Computed values

Crystal & Symmetry & Case & Method & Remark & Result & experimental value \\
\hline
ZnInGaSe2STe & P1 & - & DFT-HSE06 & - & lowest optical phonon frequency at Γ (imaginary shown as negative) 65.78 cm-1 & - \\
Zr$_{2}$NiAl & Pmm2, orthorhombic & - & DFT-HSE06 & - & calculated band gap E$_{g}$ 0.00 eV & - \\
Sc$_{2}$HfInC & P4/mmm, tetragonal & - & DFT-HSE06 & - & calculated band gap E$_{g}$ 0.00 eV & - \\
CdGeP$_{2}$ chalcopyrite & - & - & HISS & - & atomic volume 22.1 Å3/atom & volume = 22.15 Å³/atom (diffraction) \\
Ru$_{3}$Mo$_{3}$Al$_{2}$ & R32, rhombohedral & - & SCAN & - & mean density of states in a window of roughly ±0.2 eV centred on E$_{F}$ 0.691 states/eV per atom & - \\
BiF6KRb2 & R3 & - & DFT-PBEsol & - & maximum phonon frequency at Γ (simulation cell) 417.5 cm-1 & - \\
Al$_{2}$ScZn & F$\bar{4}$3m, cubic & - & HISS+SOC & doubtful & average Fermi velocity 7.875 10⁵ m/s & - \\
ScPtPdIn & F$\bar{4}$3m, cubic & - & rev-vdW-DF2 & - & calculated band gap E$_{g}$ 0.00 eV & - \\
Ga$_{5}$PSb$_{4}$ & Cm, monoclinic & - & DFT-PBEsol & - & atomic volume 26.6 Å3/atom & - \\
In$_{3}$AlSbAs$_{3}$ & Pmm2, orthorhombic & on the lattice of In3AlSbP3 & HSE12+SOC & - & calculated band gap E$_{g}$ 1.23 eV & - \\
InGa$_{5}$Sb$_{3}$As$_{3}$ & P3m1, trigonal & - & DFT-PBEsol & without LO-TO splitting & ω$_{max}$(Γ) 249 cm-1 & - \\
BaSr$_{3}$SiGe$_{3}$ & Pmm2, orthorhombic & - & vdW-DF-cx & - & mean density of states in a window of roughly ±0.2 eV centred on E$_{F}$ 0.337 states/eV per atom & - \\
Mg3HgTe4 & Pm & - & DFT-r2SCAN & - & D$_{calc}$ 4.754 g cm⁻³; mean nearest-neighbour (NN) spacing 2.803 Å; cell parameter a 7.504 Å; b lattice parameter 4.600 Å; c 7.932 Å; conventional unit-cell parameter β 90.02 degrees & - \\
TiRu$_{2}$ & Cmmm, orthorhombic & - & rVV10 & - & calculated band gap E$_{g}$ 0.00 eV & - \\
MgZn$_{2}$Se$_{2}$Te & Cm, monoclinic & - & DFT-PBEsol & - & atomic volume 25.5 Å3/atom & - \\
Co3Ni & Pm-3m & - & DFT (LDA) & - & magnetic moment per atom 1.33 μ_B/atom & - \\
RbKAuBi & P21/m & - & DFT-r2SCAN & - & D$_{calc}$ 5.876 g cm⁻³; mean nearest-neighbour (NN) spacing 3.160 Å; cell parameter a 6.465 Å; b lattice parameter 6.890 Å; c 7.102 Å; conventional unit-cell parameter β 108.6 degrees & - \\
Zn$_{2}$SSe & P3m1, trigonal & +0.75% uniaxial strain along [0001] & DFT (LDA) & - & atomic volume 20.0 Å3/atom & - \\
CaAlGa$_{3}$O$_{7}$ & P1, triclinic & - & CHGNet 0.3.0 (machine-learned potential) & - & lowest optical phonon frequency at Γ (imaginary shown as negative) 76.98 cm-1 & - \\
ScTi & Pmma, orthorhombic & - & DFT-PBEsol & - & B$_{0}$ 78 GPa & - \\
Li$_{7}$TaO$_{6}$ & R3, rhombohedral & -1.2% uniaxial strain along [0001] & DFT-r2SCAN & - & E(ε) − E(0) 0.651 meV per atom; stress along the uniaxial loading direction (positive for tension) -1.895 GPa & - \\
TiRh$_{2}$Cu & P4/mmm, tetragonal & - & vdW-DF3-opt1 & - & enthalpy of formation -0.57 eV per atom & - \\
ScSeCl & Pmmn, orthorhombic & - & SevenNet-l3i5+D3(BJ) (machine-learned potential) & - & arithmetic mean of the Voigt and Reuss shear moduli 17.35 GPa; modulus of elasticity (Hill average) 44.73 GPa; Poisson's ratio (Voigt–Reuss–Hill average) 0.289 & - \\
Ga$_{2}$ZnGeO$_{6}$ & R3, rhombohedral & - & DFT-PBEsol & - & calculated min. direct gap 2.428 eV & - \\
TaV$_{7}$W$_{2}$Cr$_{2}$ & I4mm, tetragonal & - & DFT-HSE06 & - & calculated band gap E$_{g}$ 0.00 eV & - \\
CsRbInGaO$_{4}$ & I$\bar{4}$, tetragonal & at 3 GPa & DD-r²SCANH+SOC & - & calculated band gap E$_{g}$ 5.51 eV & - \\
Ca$_{5}$VO$_{6}$ & C2/m, monoclinic & -1% uniaxial strain along [010] & DFT-PBEsol & not the ground state & magnetic moment per atom 0.25 μ_B/atom & - \\
Ge$_{2}$Te$_{5}$ & C2/m, monoclinic & on the lattice of Sn2Te5 & GW (G0W0@r²SCAN) & - & calculated band gap E$_{g}$ 1.04 eV & - \\
ZrInSe & P4/nmm & - & DFT-PBEsol & - & enthalpy of formation -0.81 eV per atom & - \\
Ti$_{4}$PAsBiSb & P2/m, monoclinic & -3% biaxial strain in the (001) plane & MACE-MPA-0 (machine-learned potential) & without LO-TO splitting & ω$_{max}$(Γ) 410 cm-1 & - \\
La$_{3}$Y$_{3}$Zn$_{3}$AlSn$_{2}$ & Imm2, orthorhombic & - & DFT-HSE06 & - & atomic volume 26.3 Å3/atom & - \\
HfZn3 & P4/mmm & - & DFT-PBEsol & - & ab-plane ρ × λ 9.136 10⁻¹⁶ Ω m²; (ρλ)_c 12.77 10⁻¹⁶ Ω m²; Poisson's ratio (Voigt–Reuss–Hill average) 0.311; aggregate compressional wave velocity V$_{P}$ 4.115 km s⁻¹; polycrystalline shear wave velocity 2.156 km s⁻¹; Debye temperature from elastic constants 287.8 K & - \\